{"compound": "tetragonal CdSrK₂Sb₂", "space_group": "P4̄m2, no. 115", "method": "PET-OMAD-S (machine-learned potential)", "ΔHf [eV/atom]": -0.59}
{"compound": "Cd3Be2STe4", "space_group": "Cm", "method": "r2SCAN+rVV10", "remark": "doubtful: it includes the strain energy of another functional's geometry", "ΔHf [eV/atom]": -0.53}
{"compound": "triclinic Sc₄AsTeSe₃", "space_group": "P1̄, no. 2", "system": "P1̄ atomic arrangement with 44% mixed pairs", "method": "DFT (r2SCAN)", "ΔHf [eV/atom]": -1.71}
{"compound": "tetragonal ordered Fe₂NiIn₀.₅Ga₀.₅", "space_group": "P4̄m2, no. 115", "method": "MS-B86bl", "remark": "doubtful: it includes the strain energy of another functional's geometry", "ΔHf [eV/atom]": -0.10}
{"compound": "orthorhombic Ge₂SnC₂", "space_group": "Ima2, no. 46", "method": "DFT (r2SCAN)", "ΔHf [eV/atom]": 0.71}
{"compound": "Pd3Ge", "space_group": "Pmmn", "method": "DFT (r2SCAN)", "ΔHf [eV/atom]": -0.32}
{"compound": "monoclinic Au₆PdV", "space_group": "C2/m, no. 12", "method": "SevenNet-l3i5 (machine-learned potential)", "ΔHf [eV/atom]": -0.03}
{"compound": "tetragonal Pd₈Hf", "space_group": "I4/mmm, no. 139", "method": "mBEEF", "ΔHf [eV/atom]": -0.48}
{"compound": "SrW2S6", "space_group": "C2/m", "method": "DFT-PBEsol", "ΔHf [eV/atom]": -0.84}
{"compound": "TiAg2Al", "space_group": "Fm-3m", "method": "DFT-PBEsol", "ΔHf [eV/atom]": -0.13}
{"compound": "HfPd3", "space_group": "Pm-3m", "method": "DFT (r2SCAN)", "ΔHf [eV/atom]": -0.89, "expt.": "HfPd3 (P63/mmc): formation enthalpy -354 kJ/mol, or -0.917 eV per atom"}
{"compound": "monoclinic RuCa₂AsO₆", "space_group": "C2/m, no. 12", "method": "MS-PBEl", "remark": "doubtful: it includes the strain energy of another functional's geometry", "ΔHf [eV/atom]": -1.80}
{"compound": "tetragonal Au₄S₃", "space_group": "I4₁/amd, no. 141", "method": "SOGGA", "remark": "doubtful: it includes the strain energy of another functional's geometry", "ΔHf [eV/atom]": 0.09}
{"compound": "tetragonal AlGa₄AgSe₈", "space_group": "P4̄2m, no. 111", "method": "DFT (r2SCAN)", "ΔHf [eV/atom]": -0.70}
{"compound": "triclinic C₁₄H₁₀N₄Se₄", "space_group": "P1̄, no. 2", "method": "HSE06+D3(BJ)", "remark": "doubtful: it includes the strain energy of another functional's geometry", "ΔHf [eV/atom]": 0.18}
{"compound": "wurtzite magnesium monosulfide", "method": "PET-OMAD-S (machine-learned potential)", "ΔHf [eV/atom]": -1.43, "expt.": "MgS (Fm-3m): formation enthalpy -346 kJ/mol (298.15 K)"}